| Compound | Space group | Case | expt. | Functional | Remark | Result |
|---|---|---|---|---|---|---|
| Co2Pd | P-3m1 | +1.5% uniaxial strain along [0001], other dimensions held | - | MEAM (force field) | - | strain energy per atom 3.589 meV/atom; axial stress under uniaxial loading (tensile positive) 6.040 GPa |
| Ti4Rh5Ni | P4/mmm | on the lattice of Ti4Co5Ni | - | optB88-vdW | - | calculated bandgap energy 0.0 eV |
| willemite-II Si3N4 | I-43d | -4.5% biaxial strain in the (110) plane | unstrained Si3N4 (phase not stated): static permittivity 7 (298 K) | DFT (PBEsol) | - | static k value 10 |
| potassium lanthanum hafnium oxide (KLaHf₂O₆) | I-42m, no. 121 | uniaxial strain ∥ [001]: +1.5% | - | DFT (PBEsol) | - | average strain perpendicular to the loading direction -0.430 % |
| lead iron hydride (Pb₂FeH₆) | Fm-3m, no. 225 | - | - | DFT (PBE) | - | wavenumber of the lowest-lying optical phonon at the Brillouin zone centre (negative if imaginary) 66.02 cm^-1 |
| barium zirconium tin oxide (Ba₆ZrSnO₂) | P4/mmm, no. 123 | uniaxial strain ∥ [001]: +2% | - | PET-MAD-S 1.6 (machine-learned potential) | - | strain energy per atom 1.525 meV/atom; axial stress under uniaxial loading (tensile positive) 0.721 GPa |
| TiSiC2 | P3m1 | at 12 GPa | - | DFT (PBEsol) | doubtful | direction-averaged hole mass mh (harmonic mean) 1.432 m0 |
| rock salt TiN | - | uniaxial strain ∥ [001]: -2% | - | SevenNet-l3i5 (machine-learned potential) | - | strain energy per atom 5.325 meV/atom; axial stress under uniaxial loading (tensile positive) -9.266 GPa |
| tantalum tungsten carbide (TaWC₂) | P3m1, no. 156 | uniaxial strain ∥ [1-100]: -2.4% | - | DFT (r2SCAN) | - | N(E) within ~0.2 eV of EF 0.574 states/eV per atom; ⟨vF⟩ 3.483 10⁵ m/s; axial stress under uniaxial loading (tensile positive) -2.175 GPa |
| Hf2Ta3C5 | R-3m | +1% uniaxial strain along [1-100] | - | DFT (PBEsol) | - | N(E) within ~0.2 eV of EF 0.256 states/eV per atom; strain energy per atom 1.647 meV/atom; axial stress under uniaxial loading (tensile positive) 4.989 GPa |
| lithium copper cobalt oxide (Li₄CuCoO₄) | P2/m, no. 10 | biaxial ε∥ = +0.5%, (001) plane | - | DFT (PBE) | - | first-shell Co bond distance (max.) 1.901 Å; strain perpendicular to the (001) plane -0.347 % |
| Mn₂NCl | Pm, no. 6 | - | - | DFT (PBEsol) | - | atomic volume 13 Å3/atom |
| InGaSeTe | Fmmm | - | - | DFT (PBEsol) | - | first-shell Ga bond distance (max.) 2.644 Å |
| indium vanadium oxide (InVO₄) | Cmmm, no. 65 | at the lattice parameters of FeVO₄ | - | PBEsol+U | - | calculated bandgap energy 1.2 eV |
| Ge₂SSe | - | 2D slab, uniaxial strain of +4% parallel to the shortest primitive vector, no Poisson relaxation | - | hybrid DFT (HSE06) | - | calculated smallest direct gap 1.652 eV |
| lead ruthenium oxide (PbRuO₃) | Pm-3m, no. 221 | - | - | DFT (r2SCAN) | - | N(E) within ~0.2 eV of EF 0.271 states/eV per atom; spin polarisation near the Fermi level -51.29 %; largest local spin magnetic moment μ_spin 1.588 μB |
| 2H-PbI₂ | P-3m1, no. 164 | biaxial ε∥ = +3%, (0001) plane | unstrained PbI2 (2H, P-3m1): band gap 2.55 eV (series limit of Wannier exciton lines, optical absorption) | DFT (LDA) | - | calculated smallest direct gap 1.873 eV |
| intermetallic Ru₂FePb | Fm-3m, no. 225 | - | - | DFT (PBE) | - | E_f 0.4 eV per atom |
| hafnium tantalum titanium silicide (HfTaTi₂Si₄) | Pm, no. 6 | - | - | DFT (PBE) | - | N(E) within ~0.2 eV of EF 0.450 states/eV per atom |
| barium gold indium arsenide (BaAuInAs₂) | P3m1, no. 156 | +3% [0001] uniaxial strain, lateral dimensions fixed | - | DFT (r2SCAN) | - | calculated bandgap energy 0.0 eV |
| SrC₂N₂Te₂ | C2/c, no. 15 | - | - | DFT (PBEsol) | - | average distance from the Te site to its first coordination shell 2.011 Å |
| lanthanum scandium indium nitride (LaSc₂In₂N₅) | R3m, no. 160 | - | - | PET-OMAD-S+D3(BJ) (machine-learned potential) | - | E_f -1.1 eV per atom |
| cesium silver yttrium iodide (Cs₂AgYI₆) | Fm-3m, no. 225 | - | - | DFT (PBEsol) | - | B0 22 GPa |
| A15 Cr₃Si | - | - | formation enthalpy -33.7 kcal/mol (298 K) | LAK | doubtful: it includes the strain energy of another functional's geometry | E_f 0.1 eV per atom |
| D022 Al₃Ta | - | uniaxial strain ∥ [110]: -2% | unstrained Al3Ta (I4/mmm): volume 15.75 Å³/atom (293 K, diffraction) | DFT (LDA) | - | atomic volume 15 Å3/atom |
| CO₂ | P4₃2₁2, no. 96 | - | CO2 (Pa-3): static permittivity 2.12 (polycrystal, 96% dense, time-domain reflectometry) | DFT (PBEsol) | - | static k value 7 |
| tin titanium oxide (SnTiO₄) | F-43m, no. 216 | - | - | AM05 | - | atomic volume 27 Å3/atom |
| SnZnSi₂O₇ | C2, no. 5 | - | - | DFT (PBEsol) | - | a 6.527 Å; cell length b 8.350 Å; c-axis lattice parameter 4.715 Å; mass per unit volume 4.696 g/cm3; nearest-neighbor distance averaged over all atoms 1.702 Å; β (conventional cell) 104.2 ° |
| cadmium selenide (CdSe) | - | 2D slab | - | hybrid DFT (HSE06) | - | calculated bandgap energy 1.2 eV |
| gallium aluminum nitride (GaAlN₂) | P3m1, no. 156 | biaxial ε∥ = -2.4%, (0001) plane | - | PET-OMat-S (machine-learned potential) | - | strain energy per atom 18.29 meV/atom; mean in-plane normal stress in the tension-positive convention -11.33 GPa |
| Ga2AlN3 | Cm | -4.5% biaxial strain in the (100) plane | - | PET-OMAD-S (machine-learned potential) | - | atomic volume 10 Å3/atom |
| B₂NP | P-6m2, no. 187 | - | - | GFN1-xTB (tight binding) | doubtful: it relaxed to a cell whose proportions differ from the given one's by over 8% | calculated bandgap energy 0.7 eV |